DFT results

V4SSeTe6, sheet by r²SCAN+D3(BJ) (remark: doubtful) → work function φ 5.01 eV
silicon disulfide in C2 by PBE+D3 → theoretical Eg (direct) 2.241 eV
AlMo in Cmmm, on the lattice of TiMo by PBEsol → softest optical mode frequency at q = 0 (negative if unstable) -84.12 cm-1
BiSb3S6, ultrathin sheet by LDA → lattice parameter along the a axis 3.854 Å, cell parameter along the b axis 6.715 Å, mean nearest-neighbour distance 2.640 Å, thickness d from the bottommost to the topmost atom 6.485 Å, shortest bond length from S to its first coordination sphere 2.536 Å, longest S bond length in the first coordination shell 2.969 Å
Ge3C in P-4m2, +1.2% biaxial strain in the (110) plane by PBE → N(E) within ~0.2 eV of EF 0.078 states/eV per atom
InGa3O6 in R3, +1.2% uniaxial strain along [0001] by GFN1-xTB (tight binding) → volume per atom 11.1 Å³ per atom
NaMnAs in P4/nmm by PET-OMat-S (machine-learned potential) → volume per atom 18.6 Å³ per atom [expt.: volume = 20.87 Å³/atom (diffraction)]
HfWN2 in P-6m2, -2.4% uniaxial strain along [0001] by PBE → average transverse strain 0.682 %
K2AuAs in Cmcm, +2% biaxial strain in the (001) plane by PBE → me* 0.27 m0
beta-Ge3N4 in P63/m by PET-OMat-S+D3(BJ) (machine-learned potential) → E_form -0.20 eV/atom [expt.: Ge3N4 (phase not stated): formation enthalpy = -15.7 kcal/mol (298 K)]
Na2Li3VO5 in C2/c by r2SCAN → magnetic moment 0.00 μB per atom
VReSe4 in P-6m2 by PBE+D3(BJ) → magnetic moment 0.15 μB per atom